Computed values

According to GW (G0W0 from HSE06), fluorite cadmium fluoride [#225] (-2.25% uniaxial strain along [111], other dimensions held) has a computed minimum direct band gap of 7.244 eV. Measurements on unstrained CdF2 (Fm-3m) find a smallest direct gap of 8.7 eV. According to PBEsol, Cs3H2I [#164] has an atomic volume of 38.3 A^3/atom. At the HSE06 level, AgIr2La2 [#71] (on the lattice of La2Ir2Cu) shows a computed electronic band gap of 0.00 eV. At the vdW-DF level, Ir3Ti2Sr [#123] shows a D(E) averaged from about 0.2 eV below to about 0.2 eV above EF of 0.598 states/eV per atom. At the PBEsol level, MgS [P42/mnm] (+1% biaxial strain in the (110) plane) shows a min. optical phonon freq. at Γ (imag. as negative) of 44.06 cm-1, an average κL at 300 K of 15.73 W/mK, a κph(300 K) perpendicular to the c axis of 13.93 W/mK, a lattice thermal conductivity κL along c at 300 K of 19.33 W/mK and a Tr(κL)/3 at 300 K with zero isotopic mass variance of 16.18 W/mK. According to BLYP, wurtzite zinc oxide (+3% shear strain between [1-100] and [11-20]) has a min. optical phonon freq. at Γ (imag. as negative) of 82.33 cm-1. At the PBEsol+DMFT level, InFe3 [#221] shows a largest long-lived d-shell local moment in the paramagnetic state of 2.097 μB and a largest equal-time local magnetic moment of any d shell of 2.488 μB. At the SCAN+rVV10 level, TlGa3O4Cl4 [Fmm2] shows an average electron effective mass of 0.36 mₑ. At the LDA+SOC level, ordered CdS0.2Se0.4Te0.4 [#107] shows an atomic volume of 23.0 A^3/atom. According to r²SCAN, ScZrY2P2 [#71] has a cell length a of 4.020 Å, a b-axis length of 4.043 Å, a length of lattice vector c of 15.40 Å, a calculated density of 4.989 g/cc, an average nearest-neighbor distance of 2.870 Å and a shortest center-to-vertex distance in the Sc coordination polyhedron of 2.838 Å. At the rigid-ion Morse (force field) level, ordered Mg0.75Zn0.25O [#123] shows an atomic volume of 9.4 A^3/atom. At the r²SCAN level, cobalt monoboride [#62] (-3% biaxial strain in the (010) plane) shows a cell length a of 4.960 Å, a b-axis length of 3.130 Å, a length of lattice vector c of 3.765 Å, a calculated density of 7.926 g/cc, an average nearest-neighbor distance of 1.938 Å and a shortest center-to-vertex distance in the B coordination polyhedron of 1.867 Å. As measured, CoB (Pnma) has a = 5.25, b = 3.042, c = 3.956 Å (powder X-ray diffraction, on the paper's own axes). As measured, unstrained CoB (Pnma) has a density of 7.25 g/cm³ (291 K). According to r²SCAN, ZnLiBa4 [#123] has a D(E) averaged from about 0.2 eV below to about 0.2 eV above EF of 1.143 states/eV per atom. According to PBEsol, TaZrZn [#67] has an atomic volume of 17.7 A^3/atom. At the PET-OMAD-S (machine-learned potential) level, cotunnite (lead chloride) (remark: without LO-TO splitting) shows a highest-frequency Γ mode without LO–TO splitting of 215 cm-1. At the HSE06 level, ordered Cs0.75K0.25H [#221] shows an average electron effective mass of 0.53 mₑ. According to LDA, Cu3IrMg2 [#166] has a D(E) averaged from about 0.2 eV below to about 0.2 eV above EF of 0.411 states/eV per atom. At the GFN1-xTB (tight binding) level, 3R-tungsten disulfide [#160] (+2.4% uniaxial strain along [1-100], other dimensions held) (remark: doubtful: it relaxed to a cell whose proportions differ from the given one's by over 8%) shows a strain energy per atom of 5.983 meV atom⁻¹ and a uniaxial stress (tension positive) of 4.571 GPa. According to CAM-B3LYP, Cd2MgTe3 [#36] (remark: without LO-TO splitting) has a highest-frequency Γ mode without LO–TO splitting of 249 cm-1. At the PBEsol level, PtNiCo4Fe2B4 [#38] shows an atomic volume of 9.0 A^3/atom. At the LMBJ level, SiGeN2O [P1] (-0.75% biaxial strain in the (001) plane) shows a computed minimum direct band gap of 5.456 eV. According to LDA, Ag2Ni3Y [#191] has an atomic volume of 15.0 A^3/atom. At the HSE06 level, SnCdNaK [#216] (remark: doubtful: it includes the strain energy of another functional's geometry) shows an enthalpy of formation of -0.14 eV per atom. At the r²SCAN level, Zr3Ca2O8 [#12] shows an enthalpy of formation of -3.58 eV per atom. According to BLYP, ZnAgAu2 [#123] (at 6 GPa) (remark: doubtful: the pseudopotential, basis or grid may have caused an error; without LO-TO splitting) has a highest-frequency Γ mode without LO–TO splitting of 168 cm-1. According to rev-vdW-DF2, Zn2GaGe [#160] has a D(E) averaged from about 0.2 eV below to about 0.2 eV above EF of 0.376 states/eV per atom and a mean Fermi velocity ⟨vF⟩ of 10.92 10⁵ m/s. At the HISS level, AlGa2B2N5 [#44] shows a computed electronic band gap of 4.95 eV. At the WC level, ordered Cd0.25Zn0.75S0.75Se0.25 [#25] shows a bulk modulus B0 of 79 GPa. At the rigid-ion Morse (force field) level, LiScSn2O6 [R3] (-2.4% uniaxial strain along [0001]) shows a min. optical phonon freq. at Γ (imag. as negative) of 165.4 cm-1. According to LDA, Cs2SeF2Cl4 [#139] has an enthalpy of formation of -1.96 eV per atom. According to r²SCAN, hexagonal InGaO3 [P63/mmc] (+1.6% biaxial strain in the (11-20) plane) has an atomic volume of 11.8 A^3/atom. In the lab, unstrained InGaO3 (P63/mmc) shows a volume of 11.42 Å³/atom (diffraction). According to PBEsol, Sc3S2 [#166] (+1.2% uniaxial strain along [0001]) has a resistivity ρ at 300 K of 87.8 micro-ohm cm.